Calculated properties

- NbMo3 (P4/mmm): PBEsol lattice constant a 4.470 Å, lattice constant c 3.162 Å, density 10.01 g/cm³, mean distance to the nearest neighbour 2.738 Å
- SrAl4 (I4/mmm): r2SCAN density of states within about 0.2 eV of the Fermi level 0.230 states/eV per atom
- hexagonal diamond Si: PW91 volume 20.8 Å³/atom [lab value: Si (Fd-3m): volume = 20.02 Å³/atom (298 K, diffraction)]
- tr3-CaSi₂, P = 1 GPa: r2SCAN (remark: doubtful) resistivity at 300 K 41.6 μΩ cm [lab value: CaSi2 (3-layer polytype, R-3m) at ambient pressure: resistivity = 33.2 μΩ cm (polycrystal, 273 K)]
- tetragonal MgAlSi (No. 129): PBEsol lowest optical phonon at the zone centre (negative if imaginary) 131.2 cm⁻¹, resistivity from phonons at 300 K (in the basal plane) 8.019 μΩ cm, resistivity from phonons at 300 K (along c) 19.17 μΩ cm
- rock-salt SrSe (Fm-3m), at 6 GPa: PBE0 calculated band gap 3.79 eV [lab value: SrSe (Fm-3m) at ambient pressure: band gap = 3.81 eV (single crystal, optical spectra)]
- L10 PtZn: r2SCAN volume 14.1 Å³/atom [lab value: volume = 14.40 Å³/atom (diffraction)]
- TaHf2N3 (P-6m2): PBEsol volume 11.3 Å³/atom
- hexagonal ReB2 (P63/mmc): PBEsol lattice constant a 2.895 Å, lattice constant c 7.464 Å, density 12.74 g/cm³, mean distance to the nearest neighbour 1.955 Å [lab value: a = 2.9, c = 7.478 Å (hexagonal, powder), density = 12.68 g/cm³ (hexagonal, theoretical density)]
- zinc-blende GaSb (F-43m), -2.4% biaxial strain in the (001) plane: PBEsol volume 27.7 Å³/atom
- tetragonal NbRuPtIr (No. 99): r2SCAN resistivity from phonons at 300 K (in the basal plane) 12.99 μΩ cm, resistivity from phonons at 300 K (along c) 42.59 μΩ cm, electron-phonon coupling constant λ 0.427, electrons' mean free path at 300 K 7.297 nm
- NaCl-type NaI, P = 1.5 GPa: PBEsol hole mass (harmonic mean over directions) 0.673 m_e, shear modulus (Hill average) 11.46 GPa, Young's modulus (Hill average) 29.76 GPa, elastic constant C11 53.37 GPa, elastic constant C12 10.14 GPa [lab value: NaI (Fm-3m) at ambient pressure: Young's modulus = 22 GPa, C11 = 30.07 GPa (300 K); NaI (NaCl structure, Fm-3m) at ambient pressure: shear modulus = 8.59 GPa (polycrystal, 298 K, Voigt-Reuss-Hill average of single-crystal constants, from single-crystal elastic constants); NaI (NaCl type, Fm-3m) at ambient pressure: C12 = 9.15 GPa (single crystal, 298 K)]
- trigonal MgZnSe₂ (No. 156): SCAN electron effective mass 0.16 m_e
- AlB2-type ScB₂: r2SCAN resistivity at 300 K 8.8 μΩ cm [lab value: resistivity = 55 μΩ cm (293 K, approximate, read from a figure)]
- cubic TaWMoAl (No. 216): r2SCAN (remark: without LO-TO splitting) highest zone-center phonon 323 cm-1
- orthorhombic HfGe₃O₈ (No. 71): PBEsol bulk modulus 223 GPa
- trigonal ZnSiN₂ (No. 156), P = 3 GPa: PBEsol lattice constant a 3.027 Å, lattice constant c 5.186 Å, density 4.902 g/cm³, mean distance to the nearest neighbour 1.774 Å, shortest distance from N to its first shell of neighbours 1.650 Å, longest distance from N to its first shell of neighbours 2.063 Å
- trigonal BaSi2 (P-3m1): r2SCAN volume 25.5 Å³/atom [lab value: volume = 25.20 Å³/atom (diffraction)]
- rock-salt CaS (No. 225): PBE0@PBE calculated band gap 4.18 eV [lab value: band gap = 4.4 eV]
- rhombohedral Li₅Zn₂ (No. 166), using the Li₅Sn₂ cell parameters: PBEsol resistivity at 300 K 27.0 μΩ cm
- trigonal GaAlN₂ (No. 156), (112̄0) in-plane biaxial strain of +2%: PBEsol hole mass (harmonic mean over directions) 0.542 m_e, shear modulus (Hill average) 111.1 GPa, Young's modulus (Hill average) 274.6 GPa, energy relative to the unstrained cell 10.41 meV/atom, mean in-plane stress, positive in tension 7.786 GPa
- TiTa3Al2C2 (P3m1): r2SCAN volume 14.1 Å³/atom
- α-Pt₂Si, P = 3 GPa: r2SCAN lowest optical phonon at the zone centre (negative if imaginary) 141.5 cm⁻¹, resistivity from phonons at 300 K (in the basal plane) 4.480 μΩ cm, resistivity from phonons at 300 K (along c) 3.409 μΩ cm, electron-phonon coupling constant λ 0.265, electrons' mean free path at 300 K 37.32 nm [lab value: Pt2Si (I4/mmm): resistivity = 35.2 μΩ cm (film, 295 K, four-point probe)]
- L10 PdAg (P4/mmm): PBEsol elastic constant C13 138.1 GPa, elastic constant C33 197.5 GPa, elastic constant C44 75.74 GPa, Drude plasma energy (mean over directions) 6.868 eV, Drude plasma energy (in the basal plane) 7.063 eV, Drude plasma energy (along c) 6.460 eV
- hexagonal close-packed Ti, (0001) in-plane biaxial strain of -0.8%: MEAM (force field) (remark: without LO-TO splitting) highest zone-center phonon 258 cm-1
- zinc-blende BP (F-43m): PBEsol+D3(BJ) formation energy -0.45 eV/atom [lab value: formation enthalpy = -115.5 kJ/mol, or -0.5984 eV/atom (298 K, fluorine combustion calorimetry)]
- HgMgS2 (P3m1): PET-MAD-S 1.6 (machine-learned potential) formation energy -0.94 eV/atom
- omeiite (OsAs₂) (No. 58): PBE0@PBE calculated band gap 1.78 eV [lab value: optical gap = 0.9 eV (at 300 K, by optical reflection, on a polycrystal)]
- tetragonal Mg₂SSe (No. 115): PBEsol density 2.730 g/cm³, mean distance to the nearest neighbour 2.486 Å, lattice constant a 4.098 Å, lattice constant c 5.782 Å, mean distance from the Mg site to its 4 nearest neighbours 2.508 Å
- hexagonal LiO (P63/mmc): PBEsol volume 8.0 Å³/atom [lab value: volume = 8.47 Å³/atom (diffraction)]
- nantokite (CuCl): GFN1-xTB (tight binding) hole mass (harmonic mean over directions) 2.398 m_e [lab value: hole mass = 2 m_e (from emission band temperature shift, exciton-electron collision emission)]
- rhombohedral CdSnS₂ (No. 160), using the CdZnS₂ cell parameters: PBEsol (remark: without LO-TO splitting) highest zone-center phonon 283 cm-1